Compound  Space group  System  experiment  Functional  Remark  Result
ZrSiO4  P63mc  -  ZrSiO4 (I41/amd): volume 10.97 Å³/atom (diffraction)  PBEsol  -  mean atomic volume 23.4 Å^3/atom
S$_{3}$Sr$_{2}$Zn  Pnma  (001) in-plane biaxial strain of -1.2%  -  PET-OMAD-S (machine-learned potential)  -  mean atomic volume 22.4 Å^3/atom
GeO$_{2}$Zn  P4/nmm  -  -  LDA  doubtful: it includes the strain energy of another functional's geometry  E$_{form}$ -1.26 eV atom⁻¹
AlGaInP$_{3}$  Imm2  -  -  PBE  doubtful  electron band mass 0.17 m_e